Calculated properties

formula; symmetry; case; method; remark; result; experiment
Ag9 Ga2 Sn16; Cm; close pair; DFT-PBEsol; doubtful; interaction energy of the pair (negative for attraction) 0.015 eV; -
RbCrC2O6; R-3; -; DFT (r2SCAN); -; largest spin moment on one atom 2.591 μB; -
O′3-type Na3SbCo2O6; -; -; PET-OMat-S (machine-learned potential); without LO-TO splitting; top optical phonon 579 cm⁻¹; -
Cr1 Mo1 Ta4; P4/mmm; (110) surface plane, 6.7 Å film; DFT (r2SCAN); -; density of states within about 0.2 eV of the Fermi level 1.107 states/eV per atom; -
YCuIn5; P4/mmm; neutral Y vacancy, 28-atom cell; DFT (r2SCAN); -; density of states within about 0.4 eV of the Fermi level 0.431 states/eV per atom; -
In7 P5 Sb2; P1; neutral H at an interstitial site, 28-atom cell, from the pure elements; PBEsol+D3; doubtful: it includes the strain energy of another functional's geometry; defect formation energy 1.15 eV; -
O7 P2 V1; P1; neutral O monovacancy (site 1 of 4), 40-atom cell; DFT (LDA); -; calculated gap between filled and empty levels 0.590 eV; -
Cd3 S5 Zn2; Imm2; (100) surface plane, 7.9 Å film; PET-OMat-S (machine-learned potential); -; surface energy 0.34 J/m²; -
W2IrPt; P4/mmm; (110) surface, 9.6 Å film; DFT (r2SCAN); -; calculated band gap 0.00 eV; -
RbTlIn2I4; P2/m; -; PBEsol0+SOC; -; bulk modulus 16 GPa; -
As2 Ru3; P-3m1; -; DFT (r2SCAN); -; "lattice constant a 3.959 Å; lattice constant c 5.631 Å; density 9.845 g/cm³; mean distance to the nearest neighbour 2.420 Å; mean distance from Ru to its 4 nearest neighbours 2.467 Å"; -
Al1 Na1 Se2; I-42d; -; PBEsol+D3; doubtful: it includes the strain energy of another functional's geometry; energy of formation -1.07 eV per atom; -
Mn1 P1 Sr1; P4/nmm; Re replacing Mn, 1 in 8; DFT (r2SCAN); doubtful; substitution energy -0.49 eV; -
Mo2RuNiSi2; R3m; -; HSE12s; -; "density of states within about 0.4 eV of the Fermi level 0.332 states/eV per atom; spin polarisation near the Fermi level 87.64 %; largest spin moment on one atom 1.357 μB"; -
Mo1 O2; -; (111)-oriented slab, about 8 Å thick, with Se for the outermost O; hybrid DFT (HSE06); -; largest spin moment on one atom 1.412 μB; -
Ta2W2S7Se; Cm; Sb substituting for S (site 7 of 7), 1 in 21; HSE12s; -; density of states within about 0.4 eV of the Fermi level 0.241 states/eV per atom; -
O6 Ra2 Sc1 W1; Fm-3m; neutral W-on-Sc antisite, 40-atom cell; r2SCAN+SOC; -; density of states within about 0.4 eV of the Fermi level 0.278 states/eV per atom; -
Ni2CuAl3; P4/mmm; (110) surface, 6.1 Å film; DFT (LDA); -; density of states within about 0.2 eV of the Fermi level 0.433 states/eV per atom; -
Cd4 Se2 Te3 Zn1; R3m; -; PET-OMat-S+D3(BJ) (machine-learned potential); without LO-TO splitting; top optical phonon 214 cm⁻¹; -
layered hexagonal MgMoN2; -; Cr replacing Mo, 12.5% Cr; mBJ; -; "calculated widest gap near the Fermi level 0.427 eV; calculated gap between filled and empty levels 0.427 eV"; -
Ti1 Zn4 Zr1; F-43m; neutral Zn monovacancy, 24-atom cell, from the pure elements; hybrid DFT (HSE06); doubtful: it includes the strain energy of another functional's geometry; defect formation energy 1.72 eV; -
Ge4 Ta3 Ti3; C2; Si replacing Ge (site 2 of 3), 1 in 12; DFT-PBEsol; -; density of states within about 0.4 eV of the Fermi level 0.392 states/eV per atom; -
Al8 Cu1 Ti2 W1; Amm2; -; SOGGA11; -; density of states within about 0.4 eV of the Fermi level 0.440 states/eV per atom; -
K3TaSeTe3; R3m; -; HISS; -; "calculated widest gap near the Fermi level 2.299 eV; calculated gap between filled and empty levels 2.299 eV"; -
Co3 Ti1; -; (0001)-oriented slab, about 8 Å thick; BEEF-vdW; doubtful; "density of states within about 0.2 eV of the Fermi level 1.025 states/eV per atom; spin polarisation near the Fermi level -56.73 %; largest spin moment on one atom 1.342 μB"; -
BaSr3Po4; Pm-3m; -; DFT-PBEsol; -; bulk modulus 31 GPa; -
Cd4HgS4Se; Imm2; (010) surface, 4.2 Å film; HISS; -; electron affinity 3.55 eV; -
Cs2 I6 Th1; -; (111)-oriented slab, about 14 Å thick (on the ordered crystal's own axes), with Cl for the outermost I; TASK; -; ionization potential 5.92 eV; -
Al2 Ca1 Mg2 N4; Cm; neutral Ca-on-Mg antisite (4-fold site), 27-atom cell; DFT-PBEsol; -; "calculated widest gap near the Fermi level 2.220 eV; calculated gap between filled and empty levels 2.220 eV"; -
C1 Ge5 Si6; P1; neutral C-on-Ge antisite (site 3 of 3), 36-atom cell, from the pure elements; DFT (LDA); doubtful: it includes the strain energy of another functional's geometry; defect formation energy 1.47 eV; -
chalcopyrite MgSiAs2; I-42d; Sn replacing Mg, 1 in 10; PBE0-1/3; doubtful: the run may have ended in a false, metastable or unconverged electronic or spin state; "calculated widest gap near the Fermi level 1.171 eV; calculated gap between filled and empty levels 0.000 eV"; undoped MgSiAs2 (I-42d): optical gap 1.83 eV (at an unstated temperature)
Ag1 Ba8 Rh3; R-3m; neutral Ba monovacancy (next to 3 Rh), 24-atom cell, from the pure elements; DFT (r2SCAN); -; defect formation energy 2.75 eV; -